NiAs-type barium oxide, uniaxial [1-100] strain of +2.4% | WC | volume 20.4 Å³/atom
ordered Hf$_{0.5}$Zr$_{0.5}$S$_{1.5}$Se$_{0.5}$ in Pm, uniaxial [001] strain of +1% | WC | calculated band gap 0.74 eV
Na$_{2}$ThP$_{2}$ in P-3m1, uniaxial [0001] strain of +3% | DFT-HSE06 | calculated band gap 1.94 eV
SbAsP$_{6}$ in R3 | DFT-PBEsol (remark: doubtful) | static dielectric constant 30.3
hydrogen bromide phase III, 1.5 GPa | PET-MAD-S 1.6+D3(BJ) (machine-learned potential) | volume 19.2 Å³/atom; vs expt.: HBr (Cmc21) at ambient pressure: volume = 23.36 Å³/atom (diffraction)
NiAl$_{2}$ in Fm-3m | DFT (LDA) | density of states within about 0.2 eV of the Fermi level 0.430 states/eV per atom | mean Fermi velocity 8.985 10⁵ m/s
ordered Zr$_{0.5}$Ti$_{0.5}$CoCuIn in P-4m2, (110) biaxial strain, ε = +0.8% | DFT-PBEsol | volume 14.8 Å³/atom
AsCu3 in Pm-3m, at 3 GPa | LDA (VWN) | calculated band gap 0.00 eV
ordered In$_{0.25}$Al$_{0.75}$As$_{0.25}$P$_{0.75}$ in Amm2 | DFT-PBEsol | calculated smallest direct gap 1.034 eV
Cs$_{2}$PbCl$_{2}$At$_{2}$ in I4/mmm, 3 GPa | PET-MAD-S 1.6 (machine-learned potential) (remark: without LO-TO splitting) | highest zone-center phonon frequency 199 cm-1
MoSTe in P-6m2 | DFT (LDA) | volume 20.5 Å³/atom
PtNiSi in P3m1, +1.2% uniaxial strain along [1-100] | N12 | volume 13.0 Å³/atom